AsSbSeTe2 [Cm]
functional: PET-OMat-S (machine-learned potential)
remark: doubtful: it relaxed to a cell whose proportions differ from the given one's by over 8%
lowest optical phonon at the zone centre (negative if imaginary): 36.95 cm⁻¹

ordered Sc0.5In0.5N [R-3m]
functional: DFT-PBEsol
lowest optical phonon at the zone centre (negative if imaginary): 133.0 cm⁻¹
mean electronic relative permittivity: 9.101

pyrite-type RuS2, pressurized to 6 GPa
functional: MACE-MPA-0 (machine-learned potential)
volume: 15.0 Å³ per atom
measured: RuS2 (Pa-3) at ambient pressure: volume 14.72 Å³/atom (diffraction)

ordered Sn0.5Ge0.5N [I-42d], pressurized to 6 GPa
functional: DFT-PBE
lattice constant a: 5.580 Å
lattice constant c: 7.184 Å
density: 6.513 g/cm³
mean distance to the nearest neighbour: 2.042 Å
shortest distance from Ge to its first shell of neighbours: 1.880 Å
longest distance from Ge to its first shell of neighbours: 1.880 Å

beta-NaS [P63/mmc], +3% biaxial strain in the (0001) plane, other dimensions held
functional: DFT-r2SCAN
theoretical smallest direct gap: 1.740 eV

Na2CoRe2O8 [P-1]
functional: DFT-r2SCAN
net moment: 0.23 μB per atom

Au3InGa2C3 [P-62m]
functional: PET-MAD-S 1.6 (machine-learned potential)
volume: 16.1 Å³ per atom

SiWO5 [Pm]
functional: DFT-PBEsol
energy of formation: -2.19 eV per atom

PbZrO2Se [P4/mmm]
functional: DFT (LDA)
mean electron mass: 0.11 electron masses

ZrSnGe4Si2O16 [Cm], uniaxially strained by -2.4% along [001]
functional: rigid-ion Morse (force field)
remark: doubtful: the cell isn't fully relaxed
energy relative to the unstrained cell: 6.100 meV/atom
uniaxial stress, positive in tension: -8.267 GPa

TaGeSi [I4mm]
functional: DFT-PBE
volume: 15.6 Å³ per atom

SnSi2 [Imma]
functional: DFT-PBEsol
volume: 24.3 Å³ per atom

ordered Mg0.375Cd0.625Te [Amm2], Amm2 configuration, 54% heteroatomic pairs
functional: DFT (LDA)
hole mass (harmonic mean over directions): 0.241 m_e

ordered Sn0.25Si0.75 [R3m], with the lattice vectors of GeSi3
functional: DFT-PBEsol
density of states within about 0.2 eV of the Fermi level: 0.120 states/eV per atom

InBPAs [R3m]
functional: PET-OMat-S+D3(BJ) (machine-learned potential)
lowest optical phonon at the zone centre (negative if imaginary): 76.12 cm⁻¹

VSnS4 [C2/m]
functional: DFT-HSE06
theoretical band gap: 0.00 eV

Mg4S2SeTe [R3m]
functional: DFT-PBEsol
volume: 26.5 Å³ per atom

β-quartz GeO2 [P6222]
functional: MACE-MPA-0 (machine-learned potential)
volume: 16.8 Å³ per atom
measured: GeO2 (P42/mnm): volume 9.21 Å³/atom (diffraction)

MnFePtNi [P4mm], +1.5% (100) biaxial strain
functional: DFT (LDA)
lattice constant c: 7.079 Å
density: 12.50 g/cm³
mean distance to the nearest neighbour: 2.496 Å
shortest distance from Fe to its first shell of neighbours: 2.444 Å
longest distance from Fe to its first shell of neighbours: 2.647 Å
strain normal to the (100) plane: -0.839 %

Fe2CoNi2 [I4mm]
functional: DFT-PBEsol
remark: doubtful
energy of formation: 0.02 eV per atom

ordered Mg0.75Zn0.25O [R-3m], -2.25% (10-10) biaxial strain
functional: DFT-PBEsol
energy relative to the unstrained cell: 11.81 meV/atom

ordered CsCl0.5Br0.5 [P4/mmm]
functional: PET-OMAD-S (machine-learned potential)
remark: without LO-TO splitting
top optical phonon: 119 cm⁻¹

Cs2ScTlCl6 [Fm-3m]
functional: DFT (LDA)
theoretical smallest direct gap: 3.056 eV

Sc2Hf5ZrN2 [Amm2], -0.75% (100) biaxial strain
functional: DFT-PBE
density of states within about 0.2 eV of the Fermi level: 0.634 states/eV per atom
energy relative to the unstrained cell: 1.715 meV/atom
mean in-plane stress, positive in tension: -1.944 GPa